Computed values

InPSe₂S₂ (100) surface (#5) by r2SCAN+rVV10 (remark: about 0.4 eV more on a face of like energy) -> ionization potential (semilocal DFT) 6.30 eV, semilocal electron affinity χ = E_vac − EC 4.24 eV
Cs₂Li₂Cu₂Te₃ (001) surface (#119) by r2SCAN+rVV10 -> ionization potential (semilocal DFT) 1.14 eV, semilocal electron affinity χ = E_vac − EC 0.08 eV
SrBe₂N₂ (100) surface (#140) by r²SCAN -> ionization potential (semilocal DFT) 3.30 eV, semilocal electron affinity χ = E_vac − EC 0.96 eV
InAlWO₆ (112̄0) surface (#150) by r2SCAN+rVV10 (remark: from the mean of two faces 0.6 eV apart; about 0.8 eV more on a face of like energy) -> ionization potential (semilocal DFT) 7.06 eV, semilocal electron affinity χ = E_vac − EC 3.91 eV
Cs₃Mg₂ZnAs₃ (001) surface (#12) by r2SCAN+rVV10 -> ionization potential (semilocal DFT) 1.34 eV, semilocal electron affinity χ = E_vac − EC 0.21 eV
ilmenite-type calcium metastannate (011̄2) surface by r²SCAN -> ionization potential (semilocal DFT) 6.20 eV, semilocal electron affinity χ = E_vac − EC 2.41 eV; vs lab value: CaSnO3 (Pnma): ionisation energy = 8.305 eV (film, 12 nm, in situ UPS)
Cs₂MgGeS₄ (100) surface (#134) by r2SCAN+rVV10 -> ionization potential (semilocal DFT) 4.29 eV, semilocal electron affinity χ = E_vac − EC 2.40 eV
Bi₂NbO₄Cl₃ (001) surface (#11) by r2SCAN+rVV10 -> ionization potential (semilocal DFT) 7.57 eV, semilocal electron affinity χ = E_vac − EC 5.66 eV